DFT results

[PBE] hexagonal SiC (P-6m2, #187): density = 3.643 g/cm³, mean nearest-neighbour distance = 2.095 Å, a = 2.866 Å, lattice constant c = 2.569 Å, minimum pair distance r_min around Si sites = 2.095 Å [experiment: SiC (phase not stated): density 3.21 g/cm³ (platelets)]
[PBEsol] orthorhombic ZrO2 (Pnma, #62): density = 3.244 g/cm³, mean nearest-neighbour distance = 1.993 Å, a = 6.498 Å, b-axis lattice constant = 4.007 Å, lattice constant c = 9.689 Å, minimum pair distance r_min around Zr sites = 1.951 Å [experiment: ZrO2 (phase not stated): density 6.1 g/cm³ (structural zirconia ceramic)]
[rev-vdW-DF2] Ta2Si3C3Sn2 (R3m): density = 7.799 g/cm³, mean nearest-neighbour distance = 2.151 Å, a = 3.130 Å, lattice constant c = 54.18 Å, average distance from the Ta site to its first coordination shell = 2.710 Å
[PBE] InBBi2 (R3m): density = 8.057 g/cm³, mean nearest-neighbour distance = 2.582 Å, a = 3.683 Å, lattice constant c = 28.62 Å, average distance from the Bi site to its first coordination shell = 2.348 Å
[PBE] trigonal Pt2In3 (P-3m1, #164) (remark: doubtful): density = 11.74 g/cm³
[PBEsol] monoclinic WNi3GeSi3 (Pm, #6): density = 8.331 g/cm³, mean nearest-neighbour distance = 2.347 Å, a = 5.665 Å, b-axis lattice constant = 2.914 Å, lattice constant c = 6.242 Å, lattice parameter β (conventional cell) = 91.02 deg
[PBEsol] In2NSb (R3m): density = 6.483 g/cm³, mean nearest-neighbour distance = 2.345 Å, a = 3.858 Å, lattice constant c = 21.79 Å, mean N-site bond distance (CN = 4) = 2.252 Å
[rev-vdW-DF2] hexagonal Ga2NP (P-6m2, #187): density = 3.777 g/cm³, mean nearest-neighbour distance = 2.095 Å, a = 3.629 Å, lattice constant c = 7.109 Å, mean Ga-site bond distance (CN = 3) = 2.095 Å
[PBE] stishovite (SiO2) (P42/mnm, #136): density = 4.133 g/cm³, mean nearest-neighbour distance = 1.775 Å, a = 4.234 Å, lattice constant c = 2.693 Å, minimum pair distance r_min around Si sites = 1.775 Å [experiment: density 4.28 g/cm³ (stishovite, ambient conditions), a = 4.184, c = 2.668 Å (diffraction)]
[PBEsol] rhombohedral AgScS2 (R3m, #160): density = 4.496 g/cm³, mean nearest-neighbour distance = 2.480 Å, a = 3.701 Å, lattice constant c = 20.27 Å, mean Sc-site bond distance (CN = 6) = 2.571 Å
[PBE] monoclinic KYAg8 (C2/m, #12): density = 7.212 g/cm³, mean nearest-neighbour distance = 2.879 Å, a = 13.65 Å, b-axis lattice constant = 4.501 Å, lattice constant c = 7.783 Å, lattice parameter β (conventional cell) = 107.4 deg
[PBEsol] ZrSi7C5Ge3 (Pm): density = 4.375 g/cm³, mean nearest-neighbour distance = 2.003 Å, a = 5.870 Å, b-axis lattice constant = 3.092 Å, lattice constant c = 11.94 Å, lattice parameter β (conventional cell) = 97.66 deg